{"formula": "C2H6Cl5TaTe", "sg": "Cmc21", "case": "at 1 gigapascals", "xc": "r2SCAN+rVV10", "orientationally averaged effective hole mass (harmonic average) [m_e]": 1.498}
{"formula": "LuYSi2O7", "sg": "C2", "case": "fixed YLuGe2O7 cell", "xc": "DFT (r2SCAN)", "remark": "doubtful", "orientationally averaged effective hole mass (harmonic average) [m_e]": 2.945}
{"formula": "BiYCs2S4", "sg": "P2/m", "xc": "DFT-PBEsol", "orientationally averaged effective hole mass (harmonic average) [m_e]": 0.474, "shear modulus (VRH average) [GPa]": 25.00, "Young's modulus (Voigt–Reuss–Hill average) [GPa]": 62.99, "Voigt-Reuss-Hill Poisson ratio ν_VRH": 0.260, "polycrystalline P-wave velocity [km s⁻¹]": 3.933}
{"formula": "α-cristobalite GeO2", "xc": "DFT (r2SCAN)", "orientationally averaged effective hole mass (harmonic average) [m_e]": 2.639}
{"formula": "Ag3NaK2C6", "sg": "C2/m", "xc": "EV93", "orientationally averaged effective hole mass (harmonic average) [m_e]": 1.377}
{"formula": "C6H4BBrO2", "sg": "C2/c", "case": "ε_biax = -1.5% in the (001) plane", "xc": "rVV10", "remark": "doubtful", "orientationally averaged effective hole mass (harmonic average) [m_e]": 2.933}
{"formula": "Hf2N2Se", "sg": "P63/mmc", "xc": "DFT-PBEsol", "orientationally averaged effective hole mass (harmonic average) [m_e]": 0.392}
{"formula": "CO2", "sg": "Pbcn", "case": "at 1 gigapascals", "xc": "rev-vdW-DF2", "remark": "doubtful", "orientationally averaged effective hole mass (harmonic average) [m_e]": 2.716}
{"formula": "SrLi2Na2P2", "sg": "R-3m", "xc": "rSCAN", "orientationally averaged effective hole mass (harmonic average) [m_e]": 0.481}
{"formula": "Cd4MgS4Se", "sg": "Imm2", "xc": "DFT (r2SCAN)", "orientationally averaged effective hole mass (harmonic average) [m_e]": 0.473}
{"formula": "C18H10Cl2O2S2", "sg": "P-1", "case": "at 1 GPa", "xc": "r2SCAN+D3(BJ)", "remark": "doubtful", "orientationally averaged effective hole mass (harmonic average) [m_e]": 4.328}
{"formula": "LiLuNiGe", "sg": "F-43m", "xc": "DFT-PBEsol", "orientationally averaged effective hole mass (harmonic average) [m_e]": 0.301, "shear modulus (VRH average) [GPa]": 61.45, "Young's modulus (Voigt–Reuss–Hill average) [GPa]": 154.2, "elastic tensor component C11 [GPa]": 172.6, "elastic tensor component C12 [GPa]": 70.74}
{"formula": "CuC4N6", "sg": "P42/mnm", "xc": "DFT (LDA)", "orientationally averaged effective hole mass (harmonic average) [m_e]": 2.139, "largest local magnetic moment (spin contribution) [Bohr magnetons]": 0.632, "lab value": "CuC4N6 (Pnnm): ordered moment 1.05 μB (powder, for Cu)"}
{"formula": "Nb4SrBaO12", "sg": "P2/m", "xc": "DFT (r2SCAN)", "remark": "doubtful", "orientationally averaged effective hole mass (harmonic average) [m_e]": 1.786}
{"formula": "InBiCa2S5", "sg": "Cmc21", "case": "at 4 gigapascals", "xc": "DFT (r2SCAN)", "orientationally averaged effective hole mass (harmonic average) [m_e]": 0.630}
{"formula": "SrO6Br2", "sg": "C2/c", "case": "fixed BaO6Br2 cell", "xc": "DFT-PBEsol", "orientationally averaged effective hole mass (harmonic average) [m_e]": 2.795, "shear modulus (VRH average) [GPa]": 10.28, "Young's modulus (Voigt–Reuss–Hill average) [GPa]": 25.06, "Voigt-Reuss-Hill Poisson ratio ν_VRH": 0.218, "polycrystalline P-wave velocity [km s⁻¹]": 2.834}